First-principles data

r2SCAN gives Al4Nb3O14 in P3, trigonal a formation enthalpy of -2.96 eV atom⁻¹.
r2SCAN predicts that GaCrSiO5 in Pnma, orthorhombic has a formation enthalpy of -2.52 eV atom⁻¹.
BEEF-vdW predicts that CaLaPd6 in P4/mmm, tetragonal has a magnetization M of 0.00 Bohr magnetons per atom.
r2SCAN+rVV10 gives CaBeI4 in P21/c, monoclinic a shear modulus G of 8 GPa and a Young's modulus of 20 GPa.
Experimentally, Bi2O3 (P-421c) has a band gap of 2.58 eV (β, tetragonal). QSGW with the vertex predicts that Bi2O3 in P-421c has a fundamental gap from vertex-corrected quasiparticle self-consistent GW of 3.56 eV and a minimum direct band gap from QSGW with vertex corrections of 3.56 eV.
r2SCAN gives Ga3AlN4 in I-42m a compression modulus of 200 GPa.
HSE06 gives ordered NaMo3Se1.5S1.5 in P21/m, monoclinic a calculated bandgap energy of 0.00 eV.
HSE06 predicts that Si3P2S3 in Fm-3m (carriers: electrons) has a HSE06 minimum same-k energy spacing from the lowest conduction band to the next near the conduction band minimum (up to 5 eV) of 0.00 eV.
r2SCAN gives MnPd3Zn2 in P2/m, monoclinic a shear modulus G of 60 GPa and a Young's modulus of 158 GPa.
r2SCAN gives the (100) surface of tetragonal zircon BiVO4 in I41/amd a H2O adsorption energy at a metal or metalloid cation site of -0.53 eV, a NH3 adsorption energy at a metal or metalloid cation site of -0.64 eV and a cation-site adsorption energy of H2O relative to that of NH3 of 0.11 eV.
r2SCAN predicts that ordered Ga0.5Al0.5AsO4 in P-1, triclinic has an atomic volume of 9.1 A^3/atom.
r2SCAN gives Ta2RuAu in P4/mmm, tetragonal a formation enthalpy of -0.16 eV atom⁻¹.
rev-vdW-DF2 predicts that InO(NO3) in P21/c, monoclinic has a formation enthalpy of -0.86 eV atom⁻¹.
r2SCAN+rVV10 predicts that Sb8Te in P-3m1, trigonal has a density ρ of 6.79 g/cm^3, an E_compound − E_competing phases of 53 meV/atom, an atomisation energy per atom of 2.73 eV atom⁻¹ and a D(EF) of 0.44 per eV per atom.
PBEsol predicts that Pt3Bi2Sb in Cmcm, orthorhombic has a magnetization M of 0.00 Bohr magnetons per atom.
r2SCAN predicts that Ti5Ge4 in P41212, tetragonal has a shear modulus G of 85 GPa and a Young's modulus of 212 GPa.
r2SCAN+rVV10 gives Li3AlVS4 in P21/m, monoclinic a formation enthalpy of -1.35 eV atom⁻¹.
r2SCAN gives low-temperature LiGaSi2O6 clinopyroxene a formation enthalpy of -2.71 eV atom⁻¹.
r2SCAN predicts that ZrOSe in P213, cubic has a magnetization M of 0.00 Bohr magnetons per atom.
HSE06 predicts that AlCrTi2Ta2O12 in Cmmm, orthorhombic has a density ρ of 6.43 g/cm^3 and an E_compound − E_competing phases of 25 meV/atom.
Measurements on SnO2 (rutile, P42/mnm) find a bulk modulus of 203 GPa. r2SCAN+rVV10 predicts that tin dioxide in Pbcn, orthorhombic has a compression modulus of 199 GPa.
an estimate of Ce³⁺'s light (PBEsol ΔSCF and a learned potential's force constants) gives Cs2AcF5 in Pnma, orthorhombic an estimated ΔE_Stokes(Ce³⁺) of 0.22 eV and an estimated bandwidth of each component of the Ce³⁺ emission doublet at 300 K of 188 meV.
r2SCAN gives ScRe3N6 in Cm, monoclinic a formation enthalpy of -0.39 eV atom⁻¹.
r2SCAN+rVV10 gives Ru3GaAs2 in P212121, orthorhombic a shear modulus G of 59 GPa and a Young's modulus of 158 GPa.